Calculated properties

Within DFT-PBEsol, BST50 (#8) is found to have a minimum first-shell distance around O of 1.876 Å and a maximum first-shell bond length around oxygen of 2.084 Å. In experiments on BaZrO3 (Pm-3m) at ambient pressure, the volume is 14.73 Å³/atom (diffraction). Within PET-OMat-S (machine-learned potential), cubic BaZrO3 (Pm-3m) (at 8 GPa, started as P4mm) is found to have a cell volume per atom of 14.5 Å³/atom. Measurements on unstrained Sb (R-3m) find a volume of 30.14 Å³/atom (diffraction). rhombohedral antimony (-1% biaxial strain in the (0001) plane) was studied in DFT-PBEsol, where its cell volume per atom equals 29.6 Å³/atom. AlB$_2$As$_3$ (#63) was studied in r2SCAN+rVV10, where its calculated min. direct gap equals 0.843 eV. AuBe (Pm-3m) was studied in DFT-PBEsol, where its formation energy from the elements equals -0.18 eV atom⁻¹. Sn$_5$SiGe$_6$ (#156) (-2% biaxial strain in the (11-20) plane) was studied in MS2 (remark: doubtful), where its strain energy E$_s$ equals 8.456 meV per atom. Within DFT-PBEsol, a sheet of TaMoSe3Te (+1% biaxial strain in its plane) is found to have an average DOS within approximately ±0.2 eV of the Fermi level of 0.609 states/eV per atom, a strain energy E$_s$ of 1.994 meV per atom and an average in-plane stress σ$_{2D}$ (+ tensile, − compressive) of 1.106 N/m. Mn$_2$NCl (#6) was studied in DFT-HSE06 (remark: doubtful: differences from other cells or methods may come from unequal k-meshes, smearings or other settings), where its maximum spin magnetic moment on a single atom equals 3.393 Bohr magnetons. Within rigid-ion Morse (force field), GeZrO$_4$ (#65) (+2% uniaxial strain along [010], other dimensions held) is found to have a strain energy E$_s$ of 7.658 meV per atom and a uniaxial normal stress (compression negative) of 10.76 GPa. SnSiCO$_6$ (#3) was studied in DFT-PBE, where its cell volume per atom equals 13.4 Å³/atom. In the lab, InN (P63mc) shows a bulk modulus of 139 GPa (wurtzite, from measured elastic constants). Within DFT (LDA), indium nitride is found to have a bulk modulus of 135 GPa. ScIn2Al2N5 (C2/m) was studied in PET-OMat-S (machine-learned potential), where its Voigt–Reuss–Hill shear modulus equals 115.2 GPa, its VRH Young's modulus equals 287.7 GPa, its Poisson's ratio (Voigt–Reuss–Hill average) equals 0.249, its polycrystalline longitudinal sound velocity equals 7.555 km/s, its transverse wave speed c$_T$ in a polycrystalline solid equals 4.366 km/s and its Debye temperature from elastic constants equals 649.7 K. Within optB86b-vdW, RbScRu2O6 (I-42m) (on the lattice of KScRu2O6) is found to have an average DOS within approximately ±0.2 eV of the Fermi level of 0.594 states/eV per atom. Within DFT (LDA), La$_2$AgCuSi$_2$ (#187) (+1.6% uniaxial strain along [0001]) is found to have an average DOS within approximately ±0.2 eV of the Fermi level of 0.687 states/eV per atom. Within Stillinger-Weber (force field), Cd$_5$Hg$_3$S$_7$Se (#160) (remark: without LO-TO splitting) is found to have a top zone-centre optical mode of 378 cm⁻¹. Within DFT-PBEsol, Ti$_2$CGe MAX phase (-0.75% uniaxial strain along [0001]) is found to have a strain energy E$_s$ of 0.776 meV per atom and a uniaxial normal stress (compression negative) of -1.953 GPa. HfZrTi$_2$O$_8$ (#21) (+2% biaxial strain in the (100) plane, other dimensions held) was studied in DFT-PBE, where its strain energy E$_s$ equals 11.15 meV per atom and its mean in-plane stress σ$_∥$ (positive = tensile) equals 6.950 GPa. TiMoAl2 (P4/mmm) was studied in DFT-PBE, where its cell volume per atom equals 15.8 Å³/atom. beta-Si3N4 (P63/m) (+3% uniaxial strain along [0001]) was studied in GFN1-xTB (tight binding), where its strain energy E$_s$ equals 9.781 meV per atom and its uniaxial normal stress (compression negative) equals 9.164 GPa. Within DFT (LDA), antiperovskite Sc3InN (Pm-3m) is found to have a formation energy from the elements of -1.37 eV atom⁻¹. Mg3PSb (P3m1) (at 6 GPa) was studied in DFT-PBEsol, where its a-axis lattice constant equals 4.231 Å, its cell parameter along the c axis equals 6.594 Å, its crystallographic density D$_x$ equals 3.666 g cm⁻³, its mean nearest-neighbour (NN) spacing equals 2.624 Å, its minimum first-shell distance around Sb equals 2.687 Å and its maximum first-shell bond length around antimony equals 2.946 Å. SnWS$_2$Se$_2$ (#8) was studied in DFT (LDA) (remark: doubtful), where its average DOS within approximately ±0.2 eV of the Fermi level equals 0.255 states/eV per atom. Ga$_2$PSb (#115) (+1% biaxial strain in the (001) plane) was studied in DFT-PBEsol, where its ε$_{zz}$ (z normal to the (001) plane) equals -0.878 %. Within DFT-PBEsol, In$_3$AlP$_2$As$_2$ (#25) (Pmm2 order) is found to have a cell volume per atom of 25.3 Å³/atom.